DFT results

Fe13Co2 (space group C2/m) / Meep, on r2SCAN / wire grid polarizer contrast ratio at 193 nm 6.3 dB / 193 nm transmittance as a wire-grid polarizer 21 %
Nd₂InNbO₇ (space group Imma, no. 74) / r2SCAN+rVV10 / ρ 6.76 g/cm3 / E_compound − E_competing phases 21 meV/atom
Ag₂ZnGeS₄ (space group I4̄2m, no. 121) / r2SCAN+rVV10 / lattice thermal conductivity along the most conductive direction at 300 K (BTE, r2SCAN) 1.31 W m-1 K-1
Mg₃SeS₂ (space group P3̄m1, no. 164), temperature: 300 / r2SCAN / lattice thermal conductivity along the most conductive direction at 300 K (BTE, r2SCAN) 6.02 W m-1 K-1 / isotopically pure average lattice thermal conductivity at 300 K (r2SCAN, BTE) 5.89 W m-1 K-1 / r2SCAN BTE 4ph share of heat-carrying phonon scattering at T = 300 K 12.0 % / cutoff MFP giving half of the total lattice thermal conductivity at 300 K by the BTE with the r2SCAN meta-GGA 14.2 nm / a-axis lattice thermal conductivity at 300 K (r2SCAN, phonon BTE) 6.02 W m-1 K-1 / κph(300 K) parallel to b from the Peierls–Boltzmann equation at the r²SCAN level 6.02 W m-1 K-1
YNi₄B (space group P6/mmm, no. 191) / r2SCAN / bulk elastic modulus 174 GPa
GaNbI₈(001) slab (space group C2/m, no. 12) / r2SCAN+U / E_surf 0.04 J m-2
AlGeO₃ (space group R3̄, no. 148) / r2SCAN / ρ 5.32 g/cm3 / E_compound − E_competing phases 454 meV/atom / cohesive energy 5.21 eV/atom
MnSi₂O₆ (space group P4₂/mnm, no. 136) / r2SCAN+U / calculated smallest direct band-gap energy Eg,dir 1.88 eV
Sc2GeTe4 (space group R-3m), temperature: 300 / derived from AMSET without the carriers' screening of phonons (r2SCAN's bands fitted to HSE06's, with spin-orbit coupling), and from the phonons' Boltzmann equation (r2SCAN+rVV10) / ZT_max (p-type, T = 600 K, κph scaled from 300 K) 0.44
Ga₂AlTe₃ (space group C2/m, no. 12) / r2SCAN with spin-orbit coupling / signed inversion gap at the r2SCAN level (positive if normal, negative if inverted) 1.25 eV
orthorhombic bismuth metasilicate (space group Cmc2₁, no. 36) / AMSET (on r2SCAN's bands) / μn (photodiode) 14.6 cm²/(V s) / hole drift mobility in the photodiode 4.0 cm²/(V s)
Ti₃SnO₈ (space group P2, no. 3) / MPB, on r2SCAN with the gap of HSE06 / min. wavelength for anomalous dispersion (negative β2) in a waveguide 654 nm
YAl₃Ge₃ (space group P6₃mc, no. 186) / r2SCAN / maximum zone-center phonon frequency without the nonanalytic correction 352 cm^-1 / wavenumber of the softest optical phonon -10 cm^-1
Y₄Zr₃O₁₂ (space group P1̄, no. 2) / r2SCAN / ρ 5.45 g/cm3 / E_compound − E_competing phases 7 meV/atom / cohesive energy 7.40 eV/atom
Ni₃InGa₂(202̄1) slab (space group P6/mmm, no. 191), NM calculation / r2SCAN / E_surf 1.56 J m-2
CaPbTi2O6 (space group P4/mmm) / r2SCAN with the gap of HSE06, with independent particles / highest principal refractive index n_max (λ → ∞) 2.43 / single-oscillator energy E0 6.7 eV
WGeAs(001) slab (space group C2/m, no. 12) / r2SCAN / E_surf 1.56 J m-2
Sr₂CuAs₂O₈ (space group C2/m, no. 12) / r2SCAN+U / Λ50 (r2SCAN+U phonon BTE, 300 K) 34.9 nm / four-phonon contribution to the total scattering rate of heat-carrying phonons at 300 K (BTE, r2SCAN+U) 3.0 %
Cu2GaAlSe4 (space group I-4) / r2SCAN+rVV10 / net magnetization 0.00 Bohr magnetons per atom
Rb3AlO3 (space group C2/m) / r2SCAN, harmonic / lowest zone-center optical phonon frequency from r2SCAN (imaginary modes shown as negative) 45 cm^-1 / highest Γ-point phonon frequency without LO-TO splitting (r2SCAN) 743 cm^-1 / lowest cell-doubling phonon frequency (r2SCAN, negative if imaginary) -9 cm^-1 / r²SCAN maximum phonon frequency ω_max 784 cm^-1
CoCu₃Al₆(101̄0) slab (space group P3m1, no. 156), NM calculation / r2SCAN / E_surf 1.61 J m-2
Zr₂WSi₂ (space group P4/mbm, no. 127) / r2SCAN / bulk elastic modulus 181 GPa
CsBeF₃ (space group Pnma, no. 62) / HSE06+D3 / E_form -3.31 eV/atom
MnFe₂Sn₃(010) slab (space group Cmmm, no. 65) / r2SCAN / work function 4.36 eV
Sc5Co2In4 (space group Pbam) / r2SCAN / largest atom-resolved magnetic moment 1.03 μ_B / saturation magnetization 0.00 T / modulus of the electron spin polarization P(EF) 0.00 % / energy gain of the FM state over the most stable alternative spin configuration -10 meV per magnetic atom
Ni3PtGa4 (space group R3) / r2SCAN / spin polarization of the current (negative for minority spin) 0.00 % / minimum directional plasma frequency 3.08 eV / maximum plasma frequency over all directions 3.14 eV / ρ0λ 21.6 10⁻¹⁶ Ω m² / product of bulk resistivity and mean free path along the most favourable axis 21.2 10⁻¹⁶ Ω m² / resistivity × electron MFP, worst axis 21.9 10⁻¹⁶ Ω m²
Sr₃Pd₂Au₉ (space group Immm, no. 71) / r2SCAN / G-modulus 23 GPa / Young's modulus (Y) 63 GPa
ScFe₂ (space group Fd3̄m, no. 227) / r2SCAN / largest atom-resolved magnetic moment 2.46 μ_B / saturation magnetization 0.89 T / modulus of the electron spin polarization P(EF) 30 % / energy gain of the FM state over the most stable alternative spin configuration 151 meV per magnetic atom; vs experiment: ScFe2 (P63/mmc): saturation moment per atom = 0.7733 μB (powder, 4 K, magnetometry)
α-calcium fluoride, ion: F, by: vacancy, directions: 1 / a search for hops corrected in HSE06 (with a learned potential, which alone relaxed some or all structures) / Em(V_F) along the lowest-barrier path (HSE06) 0.26 eV
MnFeGa(201) slab (space group Pnma, no. 62) / r2SCAN / work function 4.10 eV
MgHgGe2P4 (space group I-4) / evGW0 from r2SCAN / minimum vertical QP gap in eigenvalue-only self-consistent GW with fixed W (evGW0) 1.94 eV
Zn₂SiTe₄ (space group I4̄, no. 82) / r2SCAN / bulk elastic modulus 37 GPa